Calculated properties

cubic CoZrF6 was studied in HSE03, where its magnetic moment equals 0.4 Bohr magnetons per atom.
Ag5CoO4 (space group #31) was studied in r²SCAN, where its magnetic moment equals 0.0 Bohr magnetons per atom.
Within GGA-PBEsol, ZnTe (space group #194) is found to have a density of states N(E) averaged over approximately EF ± 0.2 eV of 0.279 states/eV per atom and an average vF of 5.690 10⁵ m/s.
Within SevenNet-l3i5 (machine-learned potential), zinc-blende TaN (space group #216) (remark: without LO-TO splitting) is found to have a highest phonon wavenumber at q = 0 (without LO–TO splitting) of 217 cm^-1.
protoenstatite (MgSiO3) ((001) biaxial strain, ε = +2.4%) was studied in LDA, where its hole effective mass (harmonic mean over directions) equals 2.442 m_0, its total energy per atom referenced to zero strain equals 8.637 meV per atom and its mean in-plane stress σ∥ (positive = tensile) equals 5.572 GPa.
HfWSi (space group Ima2) was studied in PET-OMAD-S (machine-learned potential), where its Voigt–Reuss–Hill shear modulus equals 92.85 GPa, its Young's modulus (Voigt–Reuss–Hill average) equals 239.1 GPa, its νH equals 0.288, its longitudinal wave velocity of the polycrystalline aggregate equals 4.805 km/s, its speed of sound (shear waves, polycrystal) equals 2.623 km/s and its Debye temperature (elastic) equals 345.6 K.
Fe6SnGe2Si3 (space group #156) was studied in GGA-PBE, where its magnetic moment equals 0.6 Bohr magnetons per atom.
Pb2ZrSnO6 (space group #107) was studied in GGA-PBE (remark: without LO-TO splitting), where its highest phonon wavenumber at q = 0 (without LO–TO splitting) equals 752 cm^-1.
CoPtNi2 (space group #65) was studied in PET-OMat-S (machine-learned potential), where its Voigt–Reuss–Hill shear modulus equals 96.36 GPa, its Young's modulus (Voigt–Reuss–Hill average) equals 248.9 GPa, its νH equals 0.291, its longitudinal wave velocity of the polycrystalline aggregate equals 5.096 km/s, its speed of sound (shear waves, polycrystal) equals 2.764 km/s and its Debye temperature (elastic) equals 398.6 K.
Within r²SCAN+rVV10, PbCdSe2 (space group #187) is found to have a formation energy per atom of -0.4 eV/atom.
Within PBE+D3(BJ), ScSe (space group #164) ((0001) biaxial strain, ε = -2%) is found to have a theoretical bandgap energy of 0.0 eV.
GaBiO3 (space group #167) was studied in GGA-PBE, where its lowest optical-branch frequency at the BZ center (negative for an imaginary mode) equals -144.4 cm^-1.
Sc2ZrAs2Se2 (space group #47) was studied in LDA, where its d_max from Sc to its first coordination shell equals 2.654 angstrom.
VSiC2 (space group #156) was studied in PET-OMat-S (machine-learned potential), where its lowest optical-branch frequency at the BZ center (negative for an imaginary mode) equals 77.14 cm^-1.
Within SevenNet-0 (machine-learned potential), Mo4Cr2CN5 (space group P3m1) (-2.4% biaxial strain in the (0001) plane) is found to have a total energy per atom referenced to zero strain of 15.40 meV per atom and a mean in-plane stress σ∥ (positive = tensile) of -11.98 GPa.
Hg5ZnSSe5 (space group Pm) (on the lattice of Cd5ZnSSe5) was studied in GGA-PBE, where its average nearest-neighbor distance ⟨dNN⟩ equals 2.586 angstrom and its avg. NN distance at the Hg site (4 neighbors) equals 2.669 angstrom.
rutile RuO2 (at 6 GPa) was studied in PET-OMat-S (machine-learned potential), where its mean atomic volume equals 10 Å^3/atom. As measured, RuO2 (P42/mnm) at ambient pressure has a volume of 10.46 Å³/atom (diffraction).
In3AlP2As2 (space group Pmm2) was studied in r²SCAN, where its mean atomic volume equals 26 Å^3/atom.
PdMn2 (space group #164) was studied in PET-OMat-S (machine-learned potential) (remark: not the ground state), where its bulk modulus K equals 77 GPa.
Within GGA-PBE, MnP-type WP (under uniaxial strain of +1% in the [100] direction) is found to have a density of states N(E) averaged over approximately EF ± 0.2 eV of 0.429 states/eV per atom, a total energy per atom referenced to zero strain of 1.056 meV per atom and a uniaxial stress σ (positive in tension) of 2.222 GPa.
PtTe (space group #166) was studied in PBE+D3(BJ), where its mean atomic volume equals 22 Å^3/atom. Experiment gives PtTe (R-3m) a volume of 22.65 Å³/atom (diffraction).
Within GGA-PBE, MoPt2-type VPt2 ((100) biaxial strain, ε = -1.2%) is found to have a mean atomic volume of 15 Å^3/atom. Measurements on unstrained VPt2 (Immm) find a volume of 14.39 Å³/atom (diffraction).
ordered Ge0.375Si0.625 (space group #35) (under uniaxial strain of -1.6% in the [010] direction) was studied in MACE-MPA-0 (machine-learned potential), where its total energy per atom referenced to zero strain equals 2.079 meV per atom and its uniaxial stress σ (positive in tension) equals -1.946 GPa.
Within PBE+D3(BJ), Te-I (at 3 GPa) is found to have a relative change in volume ΔV/V0 of -6.898 %.
Within PBE+D3, K3TeF (space group #221) ((001) biaxial strain, ε = -2.4%) (remark: doubtful) is found to have a theoretical bandgap energy of 2.6 eV.
YSc2Al3N6 (space group #12) ((001) biaxial strain, ε = -1%) was studied in LDA, where its hole effective mass (harmonic mean over directions) equals 0.458 m_0.
Within GGA-PBEsol, RbCdCl3 (space group P63mc) is found to have a CBM effective mass of 0.39 m_0.
Within PET-OMat-S (machine-learned potential), Nb3Mo3RhAl (space group #25) is found to have a mean atomic volume of 16 Å^3/atom.
Sc3InGa2N6 (space group #8) ((001) biaxial strain, ε = -0.75%) was studied in MACE-MPA-0 (machine-learned potential), where its mean atomic volume equals 11 Å^3/atom.
Within r²SCAN+rVV10, AlBiO3 (space group #148) is found to have a theoretical bandgap energy of 3.2 eV.
Within PET-OMAD-S (machine-learned potential), HfZrTiN3 (space group #44) (under uniaxial strain of -1.6% in the [100] direction) is found to have a total energy per atom referenced to zero strain of 2.861 meV per atom and a uniaxial stress σ (positive in tension) of -5.386 GPa.
ordered Hf0.5Ti0.5N (space group #187) ((10-10) biaxial strain, ε = -1%) was studied in GGA-PBE, where its magnetic moment equals 0.2 Bohr magnetons per atom.